1. Be3B2O6 [P4_2/mnm], uniaxially strained by -3% along [100]: DFT-PBEsol calculated direct gap Eg,dir 7.866 eV
2. Sn3GeSe4, two-dimensional crystal: DFT-PBEsol calculated direct gap Eg,dir 1.107 eV
3. h-BN, -1.5% isotropic strain within the (0001) plane: HSE06@PBE calculated direct gap Eg,dir 4.938 eV; vs measured: BN (hexagonal (h-BN), P63/mmc): smallest direct gap 6.45 eV (film, doped, 300 K, photocurrent excitation spectroscopy)
4. calcite-type ScBO3, under +1.2% shear between [0001] and [1-100]: HSEsol calculated direct gap Eg,dir 6.314 eV
5. Sn3HfO8 [P2]: DFT-PBEsol calculated direct gap Eg,dir 2.309 eV
6. ScAl2N3 [Cm], +2.4% uniaxial strain along [100]: GLLB-SC calculated direct gap Eg,dir 5.851 eV
7. GaAlN2 [P4/mmm], -0.8% isotropic strain within the (001) plane: PBE0@PBE calculated direct gap Eg,dir 4.262 eV
8. LaScB2O6 [R-3], uniaxially strained by +1.5% along [11-20]: SCAN calculated direct gap Eg,dir 5.268 eV
9. MgZnO2 [P3m1], +1.5% biaxial strain in the (0001) plane, other dimensions held: WC calculated direct gap Eg,dir 1.574 eV; vs measured: MgZnO2 (alloy, P63mc): band gap 4.5 eV (film)
10. Zn3CdTe4 [P6_3mc]: HSE06@PBE calculated direct gap Eg,dir 1.983 eV
11. GeTiO3 [Pm-3m]: DFT-HSE06 calculated direct gap Eg,dir 3.176 eV
12. InGa2AlO6 [R3], (0001)-plane biaxial strain: +3%, cell clamped out of plane: HSE06@PBE calculated direct gap Eg,dir 3.498 eV
13. Na2KAlF6 [Fm-3m]: GW (G0W0 from PBE) calculated direct gap Eg,dir 9.402 eV
14. Ge3Si3N8 [C2], +1.6% biaxial strain in the (001) plane, other dimensions held: DFT-PBEsol calculated direct gap Eg,dir 2.727 eV
15. HfSiO4 [Cmmm]: HSE06@PBE calculated direct gap Eg,dir 3.735 eV
16. Hf2PtNiSn2 [R3m]: DFT-PBEsol calculated direct gap Eg,dir 1.114 eV